LuInTe2 (R3m); PBEsol (remark: without LO-TO splitting); highest phonon wavenumber at q = 0 (without LO–TO splitting) 142 cm⁻¹
CdThF6 (Fm-3m), at the lattice parameters of CaThF6; HISS (remark: without LO-TO splitting); highest phonon wavenumber at q = 0 (without LO–TO splitting) 575 cm⁻¹
GdNi2B2C (I4/mmm); PET-OMat-S (machine-learned potential) (remark: without LO-TO splitting); highest phonon wavenumber at q = 0 (without LO–TO splitting) 1268 cm⁻¹
Hf2IrPd (I4/mmm); PBEsol (remark: without LO-TO splitting); highest phonon wavenumber at q = 0 (without LO–TO splitting) 143 cm⁻¹
IrAgCuAl (F-43m); r²SCAN (remark: without LO-TO splitting); highest phonon wavenumber at q = 0 (without LO–TO splitting) 280 cm⁻¹
InAl3AsSb3 (R3m); r²SCAN (remark: without LO-TO splitting); highest phonon wavenumber at q = 0 (without LO–TO splitting) 353 cm⁻¹
Ga3AlPSb3 (Cm), (010) biaxial strain, ε = +2%; PET-OMat-S (machine-learned potential) (remark: without LO-TO splitting); highest phonon wavenumber at q = 0 (without LO–TO splitting) 349 cm⁻¹
LiTlCl2 (Cmcm); r²SCAN (remark: without LO-TO splitting); highest phonon wavenumber at q = 0 (without LO–TO splitting) 371 cm⁻¹
VMoSe2Te2 (P-6m2); r²SCAN+rVV10 (remark: without LO-TO splitting); highest phonon wavenumber at q = 0 (without LO–TO splitting) 337 cm⁻¹
Hg5S4Te (I-4); r²SCAN (remark: without LO-TO splitting); highest phonon wavenumber at q = 0 (without LO–TO splitting) 269 cm⁻¹
Ge2TeSe4S2 (C2), under uniaxial strain of -3% in the [010] direction; LDA (remark: without LO-TO splitting); highest phonon wavenumber at q = 0 (without LO–TO splitting) 321 cm⁻¹
GeSi3C4 (P-4m2), +3% [001] uniaxial strain, lateral dimensions fixed; r²SCAN (remark: without LO-TO splitting); highest phonon wavenumber at q = 0 (without LO–TO splitting) 885 cm⁻¹
Ti5VC3 (P31m); PET-OMAD-S (machine-learned potential) (remark: without LO-TO splitting); highest phonon wavenumber at q = 0 (without LO–TO splitting) 667 cm⁻¹
SrVF6 (R-3m), (11-20) biaxial strain, ε = -1%; PBEsol (remark: without LO-TO splitting); highest phonon wavenumber at q = 0 (without LO–TO splitting) 625 cm⁻¹
MnTiF6 (Fm-3m), under uniaxial strain of +2% in the [111] direction; MACE-MPA-0 (machine-learned potential) (remark: without LO-TO splitting); highest phonon wavenumber at q = 0 (without LO–TO splitting) 625 cm⁻¹
PdTe2 (P-3m1), +2% [11-20] uniaxial strain, lateral dimensions fixed; SevenNet-l3i5 (machine-learned potential) (remark: without LO-TO splitting); highest phonon wavenumber at q = 0 (without LO–TO splitting) 156 cm⁻¹
NbSnSSe3 (P3m1); r²SCAN+D3(BJ) (remark: without LO-TO splitting); highest phonon wavenumber at q = 0 (without LO–TO splitting) 339 cm⁻¹
BiSbSTe2 (Cm); PET-OMAD-S+D3(BJ) (machine-learned potential) (remark: without LO-TO splitting); highest phonon wavenumber at q = 0 (without LO–TO splitting) 222 cm⁻¹
GaAsO3 (R3m); PET-MAD-S 1.6 (machine-learned potential) (remark: without LO-TO splitting); highest phonon wavenumber at q = 0 (without LO–TO splitting) 768 cm⁻¹
NiAs-type NbS, (10-10) biaxial strain, ε = -1.5%; HISS (remark: without LO-TO splitting); highest phonon wavenumber at q = 0 (without LO–TO splitting) 414 cm⁻¹
RuCuAl6 (Fm-3m); HSE03 (remark: without LO-TO splitting); highest phonon wavenumber at q = 0 (without LO–TO splitting) 376 cm⁻¹
SC16 GaAs (Pa-3); r²SCAN (remark: without LO-TO splitting); highest phonon wavenumber at q = 0 (without LO–TO splitting) 254 cm⁻¹ [measured: GaAs (F-43m): highest zone-centre phonon = 267.5 cm⁻¹ (zone-centre TO phonon)]
Ni2CuZn (C2/m), at the lattice parameters of Ir2CuZn; r²SCAN (remark: without LO-TO splitting); highest phonon wavenumber at q = 0 (without LO–TO splitting) 191 cm⁻¹
Ti2RhPtGa2 (P-6m2), +2.4% biaxial strain in the (0001) plane, other dimensions held; SevenNet-l3i5 (machine-learned potential) (remark: without LO-TO splitting); highest phonon wavenumber at q = 0 (without LO–TO splitting) 205 cm⁻¹